First-principles data

At the PBE level, MgZnO2 [Pm] (+0.5% biaxial strain in the (001) plane) shows a lattice constant a of 5.285 Å, a lattice constant b of 3.055 Å, a lattice constant c of 7.405 Å, a density of 5.069 g/cm³, a mean distance to the nearest neighbour of 2.135 Å and a shortest distance from O to its first shell of neighbours of 2.115 Å.

At the PBE+U level, Sr$_{6}$Gd$_{2}$W$_{3}$O$_{18}$ (strontium gadolinium tungsten oxide) [R$\bar{3}$m] shows a lattice constant a of 5.879 Å and a lattice constant c of 42.98 Å.

According to PBEsol, tetragonal InLiO$_{2}$ has a lattice constant a of 4.339 Å, a lattice constant c of 9.269 Å, a density of 5.852 g/cm³, a mean distance to the nearest neighbour of 2.174 Å, a shortest distance from In to its first shell of neighbours of 2.174 Å and a longest distance from In to its first shell of neighbours of 2.179 Å. Measurements on InLiO2 (I41/amd) find a = 4.312, c = 9.342 Å (single crystal, diffraction).

According to PBE, intermetallic Ti$_{3}$Ru$_{2}$Al$_{3}$ [Pmm2] has a lattice constant a of 3.176 Å, a lattice constant b of 4.344 Å, a lattice constant c of 8.730 Å, a density of 5.882 g/cm³ and a mean distance to the nearest neighbour of 2.624 Å.